Formula	Symmetry	experiment	Theory	Remark	Result
K2NiF4-type Ba₂ZrS₄	-	-	r²SCAN-L	-	volume 27.8 Å³ per atom
Th3P4-type La₃S₄	-	formation enthalpy = -401 kcal/mol (298 K)	PBEsol	-	formation energy -2.24 eV per atom
HoPt₂	Fd3̄m, cubic	a = 7.586 Å (diffraction)	SCAN	-	lattice constant a 7.539 Å
L12 Pd₃Pb	-	formation enthalpy = -0.3068 eV/atom (high-temperature direct synthesis calorimetry)	BLYP	-	formation energy -0.24 eV per atom
K₃Cr₂P₃S₁₂	P2₁/c, monoclinic	-	r2SCAN	-	spin moment of Cr 2.73 μB
D022 TaPd₃	I4/mmm, tetragonal	formation enthalpy = -144.4 kJ/mol, or -0.3742 eV/atom (direct synthesis calorimetry at 1473 K)	r²SCAN+rVV10	-	formation energy -0.49 eV per atom
gamma-InSe	-	formation enthalpy = -118 kJ/mol (rhombohedral, 298 K)	vdW-DF3-opt2	-	formation energy -0.48 eV per atom
lakargiite (CaZrO₃)	-	Young's modulus = 180 GPa (ceramic)	optB86b-vdW	-	isotropic shear modulus 89.6 GPa; isotropic Young's modulus 226 GPa; isotropic Poisson's ratio 0.261; elastic constant C11 301 GPa; elastic constant C12 88.2 GPa; elastic constant C13 116 GPa
MnPd	Pm-3m	-	rVV10	in its own antiferromagnetic order	net magnetic moment 0.00 μB per atom
Y₂Fe₁₄B	P4₂/mnm, tetragonal	volume = 13.54 Å³/atom (diffraction)	HSE06+D3	-	volume 13.6 Å³ per atom
orthorhombic IrSi	-	-	PBEsol	-	net magnetic moment 0.00 μB per atom
P₂Se₅	P2₁/c, monoclinic	-	r²SCAN+D3	-	formation energy -0.03 eV per atom
NaOsO3	Pnma	-	r²SCAN+D4	-	isotropic shear modulus 99.8 GPa; isotropic Young's modulus 250 GPa; isotropic Poisson's ratio 0.254; elastic constant C11 303 GPa; elastic constant C12 75.5 GPa; elastic constant C13 153 GPa
orthorhombic YF3	Pnma	volume = 11.95 Å³/atom (diffraction)	PBE0	-	volume 12.2 Å³ per atom
L12 ThRh₃	-	-	rVV10	-	net magnetic moment 0.00 μB per atom
AuBe5-type ZrNi₅	-	formation enthalpy = -209.9 kJ/mol (powder, calorimetry)	PBE+D3	-	formation energy -0.34 eV per atom